First-principles data

In the lab, Ag3PS4 (Pmn21) shows a band gap of 2.43 eV (powder, diffuse reflectance). an optimally tuned hybrid with spin-orbit coupling predicts that silver thiophosphate (Pmn2₁) has a calculated electronic band gap of 2.63 eV.
HSE06 predicts that Nb₄Ti₃BaO₁₇ (Cmcm) has a calculated electronic band gap of 3.84 eV.
HSE06 predicts that SnAu₂CdTe₂Se₂ (C2) has a calculated electronic band gap of 1.70 eV.
revTPSS gives Zr₅HfC₆ (C2/m) a calculated electronic band gap of 0.00 eV.